- Rb4K4SeS3 (space group Pm): r2SCAN+D3(BJ)-ATM average volume per atom 32.6 Å^3/atom
- Ir2FeMo (space group I-4m2, #119): HSE06 average volume per atom 13.3 Å^3/atom
- delta-AlLiO2: PBEsol average volume per atom 7.8 Å^3/atom; vs experiment: AlLiO2 (P41212): volume 10.52 Å³/atom (diffraction)
- InTl2Sc3Te6 (space group C2/m, #12): BEEF-vdW average volume per atom 32.9 Å^3/atom